First-principles data

YbBr2(010) surface [Pnnm, orthorhombic], 10.2 Å thick film by TASK (remark: 4f levels left out) => ionization potential 7.93 eV
Ag3Sn [P6_3/mmc, hexagonal] by r2SCAN-L => formation enthalpy 0.03 eV per atom [measured: Ag3Sn (Pmmn): formation enthalpy = -18.76 kJ/mol, or -0.04862 eV/atom (298.15 K, solid-state EMF at 327-427 K)]
Hf2NiZnN [P4/nmm, tetragonal] by PBEsol+DMFT => largest lasting magnetic moment of any d shell in the paramagnetic regime 0.037 μB, largest instantaneous d-shell magnetic moment 1.009 μB, m*/m_band 1.072
MgScZr2(110) surface [Pmm2, orthorhombic], 5.1 Å thick film by HISS => average DOS within approximately ±0.2 eV of the Fermi level 0.787 states/eV per atom
MoCo2(001) surface [Cmcm, orthorhombic], 4.1 Å thick film by PBEsol => mean NN distance 2.415 Å, separation of the film's two opposite outermost atomic planes 2.538 Å, shortest interatomic distance 2.404 Å
Ca2Ir3AuGe4 [P-4m2, tetragonal], neutral Au antisite on the Ge site (site 2 of 3), 30-site supercell by HSEsol (remark: doubtful: the average over energy may be far from the value at the Fermi level itself, and can even change the other way) => average DOS within approximately ±0.4 eV of the Fermi level 0.472 states/eV per atom
Ga3Al5P7As [R3m], neutral Ga vacancy (site 2 of 3), 48-atom cell by r²SCAN => calculated largest gap near E_F 1.266 eV, calculated energy gap between occupied and unoccupied states 0.000 eV
Y6ScGaN8 [P2/m, monoclinic], neutral Y vacancy (site 3 of 4), 32-atom supercell, referenced to the pure elements by SevenNet-l3i5 (machine-learned potential) => formation energy 7.44 eV
In2CuAu3Sn3(11-20) surface [P3m1, trigonal], 4.6 Å thick film by HSE06 (remark: doubtful: it includes the strain energy of another functional's geometry) => γ_surf 0.57 J/m^2
YSc2Al6(10-10) surface [P6/mmm, hexagonal], 20.1 Å thick film by r2SCAN+SOC (remark: doubtful: it includes the strain energy of another functional's geometry) => γ_surf 1.34 J/m^2
Ti3MnFe2 [P4/mmm, tetragonal] by r²SCAN => lattice constant a 2.950 Å, c 8.913 Å
Fr2PoCl4Br2 [I4/mmm, tetragonal] by PBEsol (remark: without LO-TO splitting) => highest-frequency Γ mode without LO–TO splitting 265 cm⁻¹
Ba2Sr3Pd [Immm], (100) surface, 11.0 Å film by PBEsol => average DOS within approximately ±0.2 eV of the Fermi level 1.170 states/eV per atom
Ga5N2Sb3 [Cm, monoclinic] by r²SCAN => V/N 20.6 A^3/atom
argutite (GeO2), Na incorporated on the Ge sublattice, 1 out of 16 by HSE06 => calculated largest gap near E_F 2.148 eV, calculated energy gap between occupied and unoccupied states 0.037 eV, total magnetic moment per cell 3 μB, largest on-site spin moment 0.554 μB [measured: undoped GeO2 (rutile, P42/mnm): band gap = 4.6 eV (single crystal, spectroscopic ellipsometry)]
TiNiAl2 [P4/mmm, tetragonal] by LDA => average DOS within approximately ±0.4 eV of the Fermi level 0.576 states/eV per atom
Cd2Zn2Se3Te(11-20) surface [R3m, rhombohedral], 8.4 Å thick film by HSE06 => calculated bandgap energy 2.28 eV
GaAl2PAs2 [P3m1, trigonal] by WC => calculated largest gap near E_F 1.128 eV, calculated energy gap between occupied and unoccupied states 1.128 eV
Y2ZnSn [P2_1/m, monoclinic] by PET-OMat-S (machine-learned potential) => formation enthalpy -0.58 eV per atom
Au6Ag5Sn, (010)-cut slab, t_film ≈ 9 Å, surface ∥ parent {11-20}_hex, Pd replacing the outermost Ag by LDA => work function φ 5.28 eV
Cr3MnGa2 [P4mm, tetragonal] by MGGAC => average DOS within approximately ±0.4 eV of the Fermi level 0.719 states/eV per atom
PbSn2ZnS4 [Cm, monoclinic], neutral S vacancy (site 4 of 4), 32-site supercell by HSE06 => mean radial shift ⟨Δr⟩ of the defect's first neighbours (negative if inward) -0.362 Å, maximum host-atom displacement Δr_max 0.819 Å
Ti2NbSb [P4/mmm] by MACE-MPA-0 (machine-learned potential) => elastic constant C44 56.38 GPa, Poisson's ratio (Voigt–Reuss–Hill average) 0.332, polycrystalline longitudinal elastic wave velocity v_l 5.406 km s⁻¹, aggregate shear-wave velocity V_S 2.711 km s⁻¹, Θ_D (elastic) 343.4 K
Ni2Se3S, neutral S vacancy in a sheet, 36-atom cell, from the pure elements by r²SCAN => formation energy 0.97 eV